1. ⅓ CH3 + ⅓ OH + ⅓ SiH3 on Si(111) at −3% strain: our DFT code (LDA) grafting energy -0.198 eV per site
2. CN|Si3Ge1Si1|H with 20×10¹² holes per cm²: our DFT code (LDA, charged gate) Stark shift of the gap -125 meV
3. Sr₂BN₂F (Pnma): r²SCAN formation energy -2.04 eV per atom
4. Σ5(310) Mo GB with two segregated B atoms: VASP (PBEsol) boundary energy -2.37 J/m², work of separation 6.25 J/m², boundary expansion 0.487 Å
5. LuAuPb (F-43m), (100) surface: r²SCAN+rVV10 surface energy 1.33 J/m²
6. Bi2O2S (Pnnm): HSE theoretical band gap 1.53 eV
7. scheelite-type zirconium orthogermanate, (001)-oriented surface: r²SCAN+rVV10 semilocal ionisation energy 7.97 eV, semilocal electron affinity 3.36 eV
8. MgBiAsTe₄ (C2/m): r²SCAN+rVV10 formation energy -0.36 eV per atom
9. Zn₂₅CdOS₂₅ (R3): HSE net magnetic moment 0.00 μB per atom
10. Cu: the Cu(100) surface with 1 Cu and 2 Si added, structure 2d43f1: r²SCAN energy from the start -0.87 eV
11. HfZrTe2O8 (P21), (100) surface: r²SCAN+rVV10 semilocal electron affinity 1.29 eV, semilocal ionisation energy 5.16 eV
12. InCu₂Y₂ (P4/mbm): r²SCAN net magnetic moment 0.00 μB per atom
13. BiBaNa (P6̄2m): r²SCAN+rVV10 volume 36.5 Å³ per atom [experiment: volume 36.16 Å³/atom (diffraction)]
14. Ni₄SrCsAs₄ (P4/mmm), (001)-oriented surface, different surface termination, without spin polarization: GGA-PBE surface energy 0.45 J/m²
15. CoBaN (Cmcm): r²SCAN+rVV10 net magnetic moment 0.00 μB per atom
16. Zn₄SiTe₆ (P4̄2m), hydrogen interstitial defect (Hᵢ): the study of a defect (r²SCAN+rVV10, against HSE06's band edges) defect's formation energy in mid-gap, under the growth that favours it 1.62 eV, formation energy of interstitial H⁺ at the valence-band top 0.84 eV